Computed values

At the PBE level, a sheet of InGaS2 shows an average in-plane Young's modulus of the sheet of 62.88 N/m. According to r2SCAN, TiNbN<sub>2</sub> (No. 10) has an average DOS within approximately ±0.4 eV of the Fermi level of 0.422 states/eV per atom. At the PET-MAD-S 1.6 (machine-learned potential) level, ZrTiPd2Sn2 (P-4m2) (at 6 GPa) shows a V/N of 19.6 Å³/atom. According to PBEsol, GeSi3C4 (P3m1) (on the lattice of PbSi3C4) has an average nearest-neighbor distance ⟨d<sub>NN</sub>⟩ of 1.974 Å and a mean distance d<sub>avg</sub> of the 4 nearest atoms from the Ge site of 2.031 Å. At the SevenNet-0 (machine-learned potential) level, MgCu<sub>2</sub>S<sub>2</sub>Se (No. 156) (remark: without LO-TO splitting) shows a maximum zone-center phonon frequency (no LO-TO splitting) of 342 1/cm. At the B3LYP level, Bi4Sb2Te9 (C2/m) (-1.5% uniaxial strain along [010]) shows a theoretical E<sub>g</sub>^dir of 0.743 eV. According to r2SCAN, ordered Mg<sub>0.5</sub>Zn<sub>0.5</sub>O (No. 156) ((10-10) plane strained biaxially by -3%, remaining dimensions unchanged) (remark: without LO-TO splitting) has a maximum zone-center phonon frequency (no LO-TO splitting) of 713 1/cm. At the PET-OMAD-S (machine-learned potential) level, MgPbSSe (No. 156) shows a ΔE<sub>f</sub> of -0.76 eV per atom. At the RPBE level, GaBAsSb (No. 25) (+3% [100] uniaxial strain) (remark: doubtful) shows an average DOS within approximately ±0.2 eV of the Fermi level of 0.047 states/eV per atom. At the PBEsol level, AlBP<sub>2</sub> (No. 160) shows a V/N of 15.8 Å³/atom. According to PBE, a sheet of YI<sub>3</sub> (remark: without LO-TO splitting) has a maximum zone-center phonon frequency (no LO-TO splitting) of 199 1/cm. At the r2SCAN level, Ge<sub>3</sub>S<sub>4</sub>Se<sub>2</sub> (No. 164) shows a theoretical bandgap of 0.00 eV. According to PET-MAD-S 1.6+D3(BJ) (machine-learned potential), ordered InP<sub>0.5</sub>Sb<sub>0.5</sub> (No. 160) ([1-100], [11-20] shear strain component = +1.5%) has an E(ε) − E(0) of 0.559 meV/atom and a shearing stress (τ) of 0.394 GPa. According to MACE-MPA-0 (machine-learned potential), MoHfP<sub>2</sub> (No. 164) has an elastic stiffness coefficient c<sub>44</sub> of 183.0 GPa, an isotropic Poisson ratio (VRH) of 0.264, a longitudinal acoustic velocity (polycrystalline average) of 6.172 km s⁻¹, a polycrystalline transverse sound velocity of 3.495 km s⁻¹ and a θ<sub>D</sub> from the mean sound velocity of 462.5 K. According to SevenNet-l3i5 (machine-learned potential), Cs<sub>4</sub>TlNbBr<sub>12</sub> (No. 166) (remark: without LO-TO splitting) has a maximum zone-center phonon frequency (no LO-TO splitting) of 227 1/cm. In the lab, LiNbO3 (R3c) shows a volume of 10.63 Å³/atom (293 K, diffraction). At the LDA level, LiNbO<sub>3</sub> (No. 12) shows a V/N of 11.4 Å³/atom.